Within MACE-MPA-0 (machine-learned potential), rhombohedral SrIrNiZn (R3m, No. 160) is found to have a bulk modulus of 70 GPa.
AgHg2GaS4 (I-42m) (+2% biaxial strain in the (001) plane) was studied in hybrid DFT (HSE06) (remark: without LO-TO splitting), where its highest zone-center phonon equals 334 cm⁻¹.
In the lab, WO3 (P21/c) shows a band gap of 2.7 eV (n-type). tetragonal WO$_3$ (P$\bar{4}$2$_1$m, No. 113) (+1.5% (001) biaxial strain) was studied in B3LYP, where its calculated band gap equals 3.37 eV.
When unstrained SnSe (Fm-3m) is measured, the volume is 27.27 Å³/atom (diffraction). Within DFT (LDA), alpha-SnSe (Pnma, No. 62) (-1.6% uniaxial strain parallel to [100]) is found to have a volume of 25.5 Å³ per atom.
Within PET-OMat-S (machine-learned potential), BeO (F-43m) (-3% biaxial strain in the (001) plane) is found to have an energy relative to the unstrained cell of 14.61 meV/atom and a mean in-plane stress, positive in tension of -11.40 GPa.
Experiment gives Li2PbGeS4 (I-42m) a band gap of 2.41 eV (tetragonal). Within DD-r2SCANH, tetragonal Li$_2$PbGeS$_4$ (I$\bar{4}$2m, No. 121) is found to have a calculated band gap of 3.39 eV.
monoclinic InGaSc$_4$N$_6$ (Cm, No. 8) was studied in DFT (r2SCAN) (remark: without LO-TO splitting), where its highest zone-center phonon equals 684 cm⁻¹.
Experimentally, SiC (R3m) has a volume of 10.33 Å³/atom (diffraction). Within DFT (LDA), SiC (Cmmm) is found to have a volume of 14.2 Å³ per atom.